DFT results

| Crystal | Symmetry | Case | Functional | Calculated E_gap [eV] | observed |
|---|---|---|---|---|---|
| AuAgLa4Mg6 | No. 42 | - | HSE | 0.00 | - |
| PtSe2 | No. 227 | same cell size and shape as PtS2 | MS-B86bl | 0.64 | PtSe2 (1T, P-3m1): band gap 0.62 eV (film, bilayer, scanning tunneling spectroscopy) |
| AgPtBa6 | No. 38 | same cell size and shape as Ca6PtAg | r²SCAN | 0.00 | - |
| hexagonal MoTe2 | - | -1% uniaxial strain parallel to [0001] | HSE | 1.14 | unstrained MoTe2 (2H, P63/mmc): band gap 1.0 eV (bulk, indirect) |
| Ag2AuZr | No. 139 | - | HISS | 0.00 | - |
| PtAg2SrGe | No. 107 | - | GGA-PBEsol | 0.00 | - |
| In2Ga2PAs3 | Fmm2 | - | HSE | 0.85 | - |
| AuNi2MgN | No. 123 | - | HSE12s | 0.00 | - |
| A15 IrCr3 | - | - | DFT-LDA | 0.00 | band gap 0 eV (a metal, no gap) |
| CMo2 | No. 164 | - | optB86b-vdW | 0.00 | CMo2 (hexagonal, L'3 type, P63/mmc): band gap 0 eV (a metal, no gap) |
| AlGa3PN3 | No. 6 | -1.6% uniaxial strain parallel to [100] | HSE | 0.83 | - |
| NbS2 | R-3m | at 0.5 GPa | r2SCAN+rVV10 | 0.00 | NbS2 (P63/mmc) at ambient pressure: band gap 0 eV (a metal, no gap) |
| PbMgGeO4 | No. 26 | same cell size and shape as CdPbGeO4 | GGA-PBEsol | 0.00 | - |
| GeBi4Te7 | No. 164 | -1.6% uniaxial strain parallel to [11-20] | DD-r2SCANH | 0.89 | unstrained GeBi4Te7 (P-3m1): band gap 0.21 eV (electrical resistivity) |
| Cu2Y2Te3S | No. 8 | - | HSE | 1.27 | - |
| GaNbTi2 | No. 225 | - | HSE | 0.00 | - |
| PdCoSc2 | No. 123 | - | r²SCAN | 0.00 | - |
| Cd2MgSe3 | No. 156 | - | GW (G₀W₀@r2SCAN) | 2.06 | - |
| AlCu | No. 221 | ε_biax = +1.6% in the (001) plane | BEEF-vdW | 0.00 | unstrained AlCu (body-centered orthorhombic): band gap 0 eV (metallic, no gap) |
| Zn4STe3 | Amm2 | - | GGA-PBEsol | 0.47 | - |
| Tl2YLaS4 | No. 10 | - | BEEF-vdW | 1.79 | - |
| wurtsalt ZrZnN2 | - | ε_biax = -1.5% in the (0001) plane | DFT-LDA | 1.87 | - |
| AuCrZr2 | No. 225 | same cell size and shape as Zr2MoAu | SCAN | 0.00 | - |
| Mo2LaSi2C | No. 123 | +2.4% uniaxial strain parallel to [110] | vdW-DF-cx | 0.00 | - |
| NbTl2RbSe4 | No. 121 | - | DD-RSH-CAM | 3.04 | - |
| MoTeS4 | P2/m | +2% biaxial strain in the (100) plane | r2SCAN+rVV10 | 0.00 | - |
| GaAl2P2Sb | I-4m2 | -1.2% uniaxial strain along [001] | HSE | 1.66 | - |
| AlInPAs | No. 160 | - | r²SCAN | 1.72 | - |
| scheelite-type LaAsO4 | - | - | HSE | 6.35 | - |
| BeMgCd2TeSe3 | Cm | - | GGA-PBEsol | 1.21 | - |
| wurtzite MgSe | No. 186 | ε_biax = +1% in the (0001) plane | RS-DDH | 4.12 | unstrained MgSe (zinc blende, F-43m): band gap 4.05 eV (300 K) |
| SnPd5Se2 | No. 139 | +3% (001) biaxial strain, out-of-plane dimension fixed | r2SCAN+D3(BJ)-ATM | 0.00 | - |